With DFT (r2SCAN), we obtain for CdHgZnTe3 (Cm) an average electron effective mass of 0.06 m_0.

Calculations on an isolated sheet of Pt4Tl2Bi3Cl3 with HSE06@PBE yield a theoretical band-gap energy of 2.03 eV.

Calculations on an isolated sheet of Sb2Te3 with DFT (r2SCAN) yield an ionization potential (IP) of 5.13 eV.

In the lab, Ba2Fe2OS2F2 (I4/mmm) shows a volume of 18.03 Å³/atom (diffraction). With PET-OMat-S (machine-learned potential), we obtain for Ba2Fe2OS2F2 (I4/mmm, tetragonal) a volume per atom of 19.0 Å3/atom.

Calculations on InAl3P2As2 (Pmm2, orthorhombic) (+3% biaxial strain parallel to (010)) with WC yield a m_h* (harmonic average over directions) of 0.212 m_0.

As measured, LaO (Fm-3m) has a = 5.145 Å (polycrystal, 295 K, synchrotron powder XRD). Calculations on NaCl-type LaO with DFT (PBEsol) yield a cell parameter a of 5.099 Å, a ρ_calc of 7.759 g cm⁻³ and an average nearest-neighbour interatomic distance of 2.550 Å.

When Co (Fm-3m) is measured, the saturation moment per atom is 1.751 μB (β). With DFT (PBEsol), we obtain for fcc Co a magnetic moment of 1.66 μB/atom.

With DFT (PBEsol), we obtain for PbGe3Si2N8 (C2, monoclinic) a volume per atom of 11.6 Å3/atom.

Experimentally, CdS (F-43m) has a highest zone-centre phonon of 246 cm⁻¹ (film, 4.1 nm, 100 K, in situ resonant Raman). Calculations on CdS (P63mc, hexagonal) with DFT (PBE) (remark: without LO-TO splitting) yield a highest Γ-point phonon frequency of 281 cm-1.

With DFT (PBE), we obtain for CoMn (P-6m2) (remark: doubtful) a volume per atom of 10.4 Å3/atom.

With DFT-LDA, we obtain for Ti2SiGe (Pmmm, orthorhombic) an E_f of -0.58 eV/atom.

With r2SCAN+D3(BJ), we obtain for LuNbSe4 (P-6m2, hexagonal) (-1% biaxial strain parallel to (0001)) a density of states N(E) averaged over approximately E_F ± 0.2 eV of 1.005 states/eV per atom.

With DFT (PBEsol), we obtain for TaMo (Cmmm) a density of states N(E) averaged over approximately E_F ± 0.2 eV of 0.663 states/eV per atom, an average band velocity magnitude at E_F of 7.006 10⁵ m/s, an isotropic shear modulus μ (Hill approximation) of 86.32 GPa, a Young's modulus (Voigt–Reuss–Hill average) of 231.5 GPa, a ν_VRH of 0.341 and a v_L (polycrystal) of 5.045 km/s.

Experiment gives NiSi2 (Fm-3m) a formation enthalpy of -94.2 kJ/mol (298 K). Calculations on NiSi2 (Fm-3m) with DFT-LDA yield an E_f of -0.45 eV/atom.

Calculations on NiAs-type NbS (+2% biaxial strain parallel to (0001)) with MS2 yield a density of states N(E) averaged over approximately E_F ± 0.2 eV of 0.632 states/eV per atom, an average band velocity magnitude at E_F of 5.692 10⁵ m/s, an E_strained − E_unstrained of 9.453 meV per atom and a ⟨σ_∥⟩ (tension positive) of 5.381 GPa.

Calculations on stephanite (Ag5SbS4) (under biaxial strain of +2% in the (010) plane, other dimensions fixed) with DFT (PBEsol) yield a m_h* (harmonic average over directions) of 1.176 m_0, an E_strained − E_unstrained of 4.623 meV per atom and a ⟨σ_∥⟩ (tension positive) of 1.832 GPa.

Calculations on an isolated sheet of MoSe2 (+2% in-plane biaxial strain) with DFT (PBEsol) yield an electron affinity χ of 4.06 eV.

Calculations on CdHg4S5 (I-4m2) (+4.5% uniaxial strain along [110]) with DFT-LDA yield a volume per atom of 24.8 Å3/atom.

Calculations on Ba2LaTaO6 (C2/m, monoclinic) (+1% biaxial strain parallel to (001)) with PET-MAD-S 1.6 (machine-learned potential) yield an E_strained − E_unstrained of 1.666 meV per atom and a ⟨σ_∥⟩ (tension positive) of 1.664 GPa.

Calculations on ZrSi5C5Sn (Cm) with DFT (PBEsol) yield an average distance from the Zr site to its 4 nearest neighbors of 2.420 Å.

With HSE03, we obtain for BaSrZr2O6 (Pmm2, orthorhombic) a theoretical band-gap energy of 4.43 eV.

With PET-MAD-S 1.6 (machine-learned potential), we obtain for Sn2Pb3SeTe4 (Cm, monoclinic) a wavenumber of the lowest-lying optical phonon at the Brillouin zone centre (negative if imaginary) of 15.89 cm-1.

Calculations on PdNi (P-3m1, trigonal) (under biaxial strain of -3% in the (0001) plane, other dimensions fixed) with DFT (PBE) yield a magnetic moment of 0.47 μB/atom.

With DFT (r2SCAN), we obtain for a sheet of CuBr a theoretical direct gap E_g,dir of 2.103 eV.

Measurements on RbGeI3 (Pm-3m) find a volume of 43.07 Å³/atom (diffraction). Calculations on rhombohedral RbGeI3 (R3m, rhombohedral) with rSCAN yield a volume per atom of 41.0 Å3/atom.

As measured, unstrained NbC (Fm-3m) has a zone-centre TO phonon of 17 THz (zone-centre optical mode, TO and LO not distinguished). Calculations on cubic NbC (+0.75% biaxial strain parallel to (001)) with PET-OMat-S (machine-learned potential) (remark: without LO-TO splitting) yield a highest Γ-point phonon frequency of 486 cm-1.

With PBE+D3(BJ), we obtain for YNbSe2Te2 (P-6m2, hexagonal) a ρ_calc of 6.472 g cm⁻³, an average nearest-neighbour interatomic distance of 2.830 Å, a cell parameter a of 3.564 Å, a cell parameter along the c axis of 13.88 Å and an average distance from the Y site to its 6 nearest neighbors of 3.037 Å.

Calculations on SrSc2B2O7 (R32, rhombohedral) (lattice fixed to that of BaSc2B2O7) with hybrid DFT (HSE06) yield a theoretical band-gap energy of 5.84 eV.

Calculations on Pt4Pd3NiSi8 (Pm, monoclinic) (+3% biaxial strain parallel to (001)) with DFT (r2SCAN) yield a density of states N(E) averaged over approximately E_F ± 0.4 eV of 0.288 states/eV per atom and a ⟨σ_∥⟩ (tension positive) of 7.616 GPa.

With DFT (PBE), we obtain for Ca3Zr2HfO9 (P-3m1, trigonal) an E_f of -3.19 eV/atom.

With DFT (r2SCAN), we obtain for MoN (P63/mmc, hexagonal) (-0.8% biaxial strain parallel to (0001)) a density of states N(E) averaged over approximately E_F ± 0.2 eV of 0.359 states/eV per atom, an E_strained − E_unstrained of 3.031 meV per atom and a ⟨σ_∥⟩ (tension positive) of -6.059 GPa.

As measured, CeO2 (Fm-3m) has a volume of 13.20 Å³/atom (diffraction). With DFT (PBEsol), we obtain for ceria (CeO2) (Fm-3m, cubic) a volume per atom of 13.1 Å3/atom.